DFT results

According to the Bethe-Salpeter equation (on r2SCAN's bands), K4H3(OH) [Cm] has a BSE binding energy of the lowest singlet exciton of 1.339 eV, an E(first bright exciton) − E(S_1) of 0.000 meV, a total oscillator strength of the first bright excitonic transition of 3.20 per nm³, a lowest bright exciton oscillator strength for optimally polarised light of 9.6 per nm³ and a ΔE_ST of 474.3 meV.
According to optB86b-vdW, Li4BeN2 [Immm] has a ρ_calc of 1.33 g/cm³ and a decomposition energy (negative if stable) of 61 meV per atom.
According to isotropic Eliashberg theory in PBEsol, Zr2TiN3 [P-3m1] has a superconducting critical temperature T_c from the isotropic Eliashberg equations of 8.1 K.
At the r2SCAN+rVV10 level, Na2BrCl5 [C2/m] shows a ρ_calc of 2.34 g/cm³, a decomposition energy (negative if stable) of 51 meV per atom and an E_coh of 2.40 eV per atom.
Measurements on KAsF6 (R-3) find a volume of 14.17 Å³/atom (291 K, diffraction). At the r2SCAN+rVV10 level, potassium hexafluoroarsenate(V) [R3m] shows an average volume per atom of 16 Å³/atom.
According to HSE06 hybrid DFT, SbAs3S6 [Pc] has a calculated E_gap of 2.5 eV.
According to r2SCAN+rVV10, KPS3 [R3c] has a calculated E_gap of 1.6 eV.
According to r2SCAN+rVV10, CsLaSe2 [R-3m] has an average volume per atom of 36 Å³/atom.
According to PBEsol with the coupling to phonons, Ca2Au2PbBi [P3m1] has an electronic heat capacity coefficient γ_el of 5.26 mJ/(mol K²).
According to TASK, Li2CN2 [R-3m] has a calculated TASK band gap indirectness (E_dir − E_g) of 0.92 eV.
According to HSE06 hybrid DFT, LuYCl3 [C2/m] has a calculated smallest direct band-gap energy E_g,dir of 1.43 eV.
According to r2SCAN+rVV10, Bi2TeO4Br2 [Imm2] has an average volume per atom of 18 Å³/atom.